With HSE06, we obtain for orthorhombic As2 Ca2 O7 [Imma, no. 74] a calculated smallest direct band-gap energy E_g,dir of 3.39 eV.

Calculations on trigonal As2 Cr2 Sc1 [P3̄m1, no. 164] with r²SCAN+rVV10 yield a theoretical density of 5.74 g cm⁻³, a signed distance to the hull of all other phases (positive above) of 62 meV atom⁻¹, an atomization energy per atom of 4.31 eV/atom and a DOS at the Fermi level of 0.20 per eV per atom.

Calculations on β-GeSe2 [P21/c] (no spin) with r²SCAN+rVV10 yield a volume of 29 Å³/atom.

Calculations on full-Heusler Fe₂TiSi with HSE06 yield a calculated energy band gap of 1.9 eV. Measurements on Fe2TiSi (full Heusler L2_1, Fm-3m) find a band gap of 0.4 eV (film, 300 K, optical absorption).

Calculations on triclinic C2 Nb7 [P1̄, no. 2] (without spin polarization) with r2SCAN yield a theoretical density of 8.02 g cm⁻³, an atomization energy per atom of 7.06 eV/atom and a DOS at the Fermi level of 0.565 per eV per atom.

With r²SCAN+U+rVV10, we obtain for hexagonal Cr1 F3 [P6₃22, no. 182] a theoretical density of 4.18 g cm⁻³. Experiment gives Cr1 F3 (rhombohedral, R-3c) a density of 3.8 g/cm³.

With r2SCAN, we obtain for the rhombohedral Fe2 Ir1 Pd1 (0001) surface [R3̄m, no. 166] an E_surf of 1.8 J m-2.

With r2SCAN, we obtain for ScAl3C3 [Pnma] a dE_g/dT near 300 K (fixed lattice, r2SCAN phonons) of -0.001 meV/K.

Calculations on rhombohedral Ba4 Ir2 O12 Ti1 [R3̄m, no. 166] with r2SCAN yield a theoretical density of 7.52 g cm⁻³, a signed distance to the hull of all other phases (positive above) of 8 meV atom⁻¹ and an atomization energy per atom of 5.52 eV/atom.

Calculations on the rhombohedral Na1 Sc1 Te2 (101̄7) surface [R3̄m, no. 166] with r²SCAN+rVV10 yield an E_surf of 0.5 J m-2.

With r²SCAN+DMFT at 600 K with a fixed double counting, paramagnetic, we obtain for ScFeSi [Pnma] (double counting: fixed, kelvin: 600) a PM-state E_gap (DMFT) of 0.0 eV.

Calculations on monoclinic Bi1 In1 O4 [P2₁/c, no. 14] with r2SCAN yield a G of 67 GPa and a Young's modulus of elasticity of 175 GPa.

With r²SCAN+U, we obtain for FeIn2AlO6 [Pmmn] a magnetic moment per atom of 0.0 μB/atom.

With r2SCAN, we obtain for trigonal Ag6 K1 La1 Nb1 O12 Sc3 [P312, no. 149] a theoretical density of 5.59 g cm⁻³ and an atomization energy per atom of 5.28 eV/atom.

Calculations on trigonal Ni2 Pt7 [P3̄1m, no. 162] with r2SCAN yield a compression modulus of 247 GPa.

With r2SCAN, we obtain for MgMoCo [P4/nmm] a magnetic moment per atom of 0.6 μB/atom.

Calculations on orthorhombic Ag4 As3 Zr1 [Cmcm, no. 63] with r²SCAN+rVV10 yield a volume of 18 Å³/atom.

With r²SCAN+U, we obtain for monoclinic Al1 F12 Fe3 [C2, no. 5] a theoretical density of 2.66 g cm⁻³ and a signed distance to the hull of all other phases (positive above) of 35 meV atom⁻¹.

Calculations on Mg2Fe13V8O32 [C2/m] with r2SCAN yield a magnetic moment per atom of 0.0 μB/atom.

Calculations on Cr2OsC [R-3m] with r2SCAN yield a calculated energy band gap of 0.0 eV.

Calculations on Ru3Bi5 [R-3m] with r²SCAN+rVV10 yield a volume of 28 Å³/atom.

Calculations on monoclinic Hg3 Te4 Tl2 [P2₁, no. 4] with r²SCAN+rVV10 yield a volume of 32 Å³/atom. When Hg3 Te4 Tl2 (C2/c) is measured, the volume is 31.42 Å³/atom (293 K, diffraction).

With the RPA on formation and cohesion (on r²SCAN's orbitals), we obtain for Sc5Pt2Bi [C2/c] a cohesive energy in the random-phase approximation of 5.08 eV/atom and a formation energy in the random phase approximation of -0.91 eV/atom.

Calculations on Ti2SiN4 [P-42m] with r2SCAN yield a volume of 12 Å³/atom.